Computed values

Compound & Space group & Case & Theory & Remark & Result & lab value \\
\hline
Ga2Al2PAs3 & P3m1 & +2% uniaxial strain along [0001] & DFT-HSE06 & - & a 3.959 angstrom; unit cell dimension c 13.32 angstrom; crystal density 4.125 g/cc; average nearest-neighbour interatomic distance 2.435 angstrom; shortest center-to-vertex distance in the P coordination polyhedron 2.411 angstrom; longest P bond length in the first coordination shell 2.414 angstrom & - \\
InZnAsS & R3m & cell parameters taken from CdInAsS & PET-MAD-S 1.6 (machine-learned potential) & - & C44 22.45 GPa; Hill-averaged Poisson ratio 0.242; longitudinal acoustic velocity (polycrystalline average) 3.911 km s⁻¹; isotropic aggregate V_S 2.281 km s⁻¹; Debye temperature Θ_D from the average sound velocity 251.0 K & - \\
B7P2AsSb4 & R3m & - & PET-MAD-S 1.6 (machine-learned potential) & - & V/N 15.6 Å³ per atom & - \\
Zr3HfSe2Te6 & P2/m & - & DFT-HSE06 & - & calculated energy gap 0.00 eV & - \\
BiInSb2S3Te3 & Pm & - & r2SCAN+D3(BJ) & - & V/N 28.8 Å³ per atom & - \\
Mo5Ti3 & Pbam & - & optB88-vdW & - & electronic DOS in a window of about ±0.4 eV centered on the Fermi energy 0.938 states/eV per atom & - \\
TaMnAl2 & P4/mmm & - & HSEsol & doubtful: it relaxed to a cell whose proportions differ from the given one's by over 8% & magnetization M 0.84 μB per atom & - \\
L12 PdCu3 & Pm-3m & -3% uniaxial strain along [111] & WC & - & V/N 12.2 Å³ per atom & unstrained PdCu3 (Pm-3m): volume 12.56 Å³/atom (diffraction) \\
Al4NAsSb2 & P3m1 & cell parameters taken from Ga4NAsSb2 & DFT-r2SCAN & - & electronic DOS in a window of about ±0.2 eV centered on the Fermi energy 0.133 states/eV per atom & - \\
In2IrBa & Cmcm & - & DFT (LDA) & - & V/N 24.4 Å³ per atom & volume 25.71 Å³/atom (diffraction) \\
InLa2O2 & I4/mmm & - & DFT-HSE06 & - & calculated energy gap 0.00 eV & - \\
AuIr5 & Cmmm & - & DFT-r2SCAN & - & a 3.887 angstrom; unit cell dimension b 11.78 angstrom; unit cell dimension c 3.880 angstrom; crystal density 21.64 g/cc; average nearest-neighbour interatomic distance 2.687 angstrom; shortest center-to-vertex distance in the Au coordination polyhedron 2.746 angstrom & - \\